Calculated properties

MgAu2F8 [C2/m] | r²SCAN+rVV10 | hole DOS mass m_dh: 13 m_0 | valence band effective density of states N_v at room temperature: 1.2e+21 per cm³ | E(VB) − E(VB−1): 0.06 eV
Sr3Pd4Ga4 [I-43m] | r²SCAN | mean Bader basin volume V_Bader of Sr: 20.1 Å^3 | mean Bader basin volume V_Bader of Pd: 23.9 Å^3 | mean Bader basin volume V_Bader of Ga: 21.7 Å^3
C4H12CuN10O2 [P2_1/c] | r²SCAN+rVV10 | opposite-spin valence band edge below the VBM: 0.27 eV | opposite-spin CBM relative to the overall CBM: 2.01 eV
MnPd9Al2 [P4/mmm] | r²SCAN | bulk modulus B: 175 GPa
Sb2Te3 [P-3m1] | HSE | calculated minimum vertical gap between the valence and conduction bands: 0.56 eV | calculated band gap including spin-orbit coupling: 0.13 eV | calculated smallest direct gap including spin–orbit coupling (SOC): 0.13 eV; vs expt.: Sb2Te3 (layered quintuple-layer structure, R-3m): band gap = 0.2 eV (scanning tunneling spectroscopy)
C10H9Cl4N3Pt [P21/m] | r²SCAN+rVV10 | electron effective mass m*: 0.69 m_0
UCu4Ag [F-43m] | r²SCAN | U 6d electron count per atom (filled states): 3.4 | occupied U 6d band centre relative to E_F: -3.10 eV | U 5f electron count per atom (filled states): 3.0 | occupied U 5f band centre relative to E_F: -0.64 eV | Cu 3d electron count per atom (filled states): 9.7 | occupied Cu 3d band centre relative to E_F: -3.31 eV
TaFe3 [Fm-3m] | r²SCAN | on-site magnetic moment m_Ta: -0.53 μ_B
Ta2Fe3Sn [P6_3/mmc] | r²SCAN | largest magnetic moment from the spin density integrated over an atomic sphere: 2.50 μ_B | energy change from the most favourable altermagnetic order to the most favourable competing order: -240 meV per magnetic atom
K2CaZnP2 [Ibam] | HSE | calculated energy band gap: 1.97 eV
CsP2IO8 [C2/m] | HSE | calculated energy band gap: 3.66 eV
ordered MgIn0.5Ga2.5 [Pbam] | r²SCAN | principal EFG component V_zz at the Mg site: -0.11 ×10²¹ V/m² | EFG asymmetry parameter η at the Mg site: 0.60 | magnitude of the Mg quadrupole coupling constant: 0.539 MHz | max. NQR freq. (Mg): 0.152 MHz | principal EFG component V_zz at the In site: 3.53 ×10²¹ V/m² | EFG asymmetry parameter η at the In site: 0.42
BaCa(SO4)2 [P-3m1] | r²SCAN | electron effective mass m*: 0.69 m_0
V2Rh5Pt5 [C2/m] | r²SCAN | formation energy: -0.37 eV per atom
Sc3IrGa3Ge2 [P-62m] | r²SCAN | C11: 190 GPa | C12: 63.8 GPa | C13: 73.7 GPa | C33: 219 GPa | C44: 89.7 GPa
Y3Os [Pnma] | r²SCAN | optical absorption per unit volume of a small spherical particle in water between 400 and 700 nm: 14 μm²/μm³ | optical absorption per unit volume of a small spherical particle in water between 700 and 1350 nm: 5.9 μm²/μm³